* SnCl2 (stannous chloride), 2D sheet, constrained to the PbCl2 lattice: DFT (PBEsol) theoretical band gap 2.13 eV
* wurtzite indium nitride (P63mc), (11-20) biaxial strain, ε = -1.5%: GFN1-xTB (tight binding) volume 17.1 Å³ per atom [measured: unstrained InN (P63mc): volume 15.39 Å³/atom (diffraction)]